DFT results

PBE+D3(BJ) predicts that SnSSe [P-3m1, trigonal] (remark: doubtful) has an ε_s of 18.4.
PBEsol gives Cu2ScGaO4 [P-3m1, trigonal] an ε_s of 12.0.
PBEsol gives K2SbNbO6 [Fm-3m, cubic] an ε_s of 22.2.
PBEsol predicts that 4H-ZnS [P63mc] has an ε_s of 8.9. In the lab, ZnS (F-43m) shows a static permittivity of 8.9 (300 K, oscillator fit to infrared reflectivity).
r2SCAN predicts that HfZrTi2O8 [Cm, monoclinic] (under uniaxial strain of -3% in the [010] direction) has an ε_s of 17.7.
PBEsol gives CaI2 (calcium diiodide) [Pnnm, orthorhombic] an ε_s of 7.7.
PBEsol gives ZrO2 [Pbcn] an ε_s of 30.2. Measurements on ZrO2 (phase not stated) find a static permittivity of 25.
PBEsol gives Ba2H3NO6 [P-62m] an ε_s of 9.9.
PBEsol predicts that hexagonal gallium(III) nitride (+3.6% biaxial strain parallel to (11-20)) (remark: doubtful) has an ε_s of 11.6. Measurements on unstrained GaN (P63mc) find a static permittivity of 9 (300 K).
PBEsol predicts that InGaO3 II (+3% strain along [0001], no Poisson relaxation) has an ε_s of 13.9.
PBE gives Al5P2As3 [R3m] an ε_s of 11.1.
r2SCAN+D4 predicts that Rb4Br3Cl [Im-3m, cubic] has an ε_s of 7.4. Measurements on RbCl0.25Br0.75 (alloy, Fm-3m) find a static permittivity of 5.08 (single crystal, 298 K).
PBEsol predicts that α-cristobalite silicon dioxide [P4_12_12, tetragonal] has an ε_s of 4.0. In the lab, SiO2 (P41212) shows a static permittivity of 3.81 (cristobalite, ceramic, microwave frequency).
PBEsol gives GeSi2N4 [Imma, orthorhombic] an ε_s of 14.1.
r2SCAN predicts that Rb2PtF6 (rubidium hexafluoroplatinate(IV)) [P-3m1, trigonal] has an ε_s of 5.5.
PBE predicts that Al3As2Sb [Imm2, orthorhombic] (remark: doubtful) has an ε_s of 12.5.